Simulation summary

MnCo2Si (Fm-3m), keeping the MnRh2Si lattice by PBEsol+SOC → magnetic moment 1.25 μB per atom; vs expt.: unstrained MnCo2Si (L2_1, Fm-3m): saturation moment per atom = 1.24 μB
tetragonal scheelite bismuth vanadium tetraoxide (I41/a), -2% uniaxial strain parallel to [001] by PET-OMAD-S (machine-learned potential) → energy relative to the unstrained structure 2.009 meV atom⁻¹, σ_uniaxial (tensile > 0) -2.545 GPa
In3PAsSb (P3m1) by PET-OMat-S (machine-learned potential) → formation energy -0.15 eV atom⁻¹
HfZr2PtAu2Al3 (Amm2) by r²SCAN → formation energy -0.89 eV atom⁻¹
disilver selenide (Ag2Se) (Pn-3m) by r²SCAN → cell volume per atom 30.1 Å3/atom; vs expt.: Ag2Se (P212121): volume = 19.80 Å³/atom (diffraction)
HfTaCN (P3m1), keeping the HfMoCN lattice by HSE06 → electronic DOS in a window of about ±0.2 eV centered on the Fermi energy 0.325 states/eV per atom
RuN4 (P-1) by LDA (remark: doubtful: it includes the strain energy of another functional's geometry) → formation energy 0.13 eV atom⁻¹
monoclinic digallium trisulfide, biaxial ε∥ = +3.6%, (001) plane by HSE06 → lattice parameter a 11.68 angstrom, unit-cell parameter b 6.701 angstrom, unit-cell edge length c 7.051 angstrom, mass density 3.346 g/cm^3, average nearest-neighbour interatomic distance 2.250 angstrom, smallest first-neighbour distance of gallium 2.211 angstrom; vs expt.: Ga2S3 (monoclinic alpha'-Ga2S3, Cc): a = 11.127, b = 6.412, c = 7.038 Å (300 K, powder XRD, on the paper's own axes); unstrained Ga2S3 (Cc): density = 3.65 g/cm³ (298 K)
MgCd6S3Se4 (R3m) by r²SCAN → mass density 6.129 g/cm^3, average nearest-neighbour interatomic distance 2.763 angstrom, lattice parameter a 3.931 angstrom, unit-cell edge length c 67.48 angstrom, avg. NN distance at the Mg site (6 neighbors) 2.711 angstrom
Sc2FeAl4Si2 (I4/mmm) by RPA@r²SCAN → formation energy -0.47 eV atom⁻¹
ordered Sr0.5Ba0.5O2 (C2/m) by mBJ (remark: doubtful) → harmonic average of the effective mass of holes over crystal directions 3.823 m₀
Pd6AuCu (P4/mmm), +1.2% uniaxial strain parallel to [001] by HSE06 → calculated Eg 0.00 eV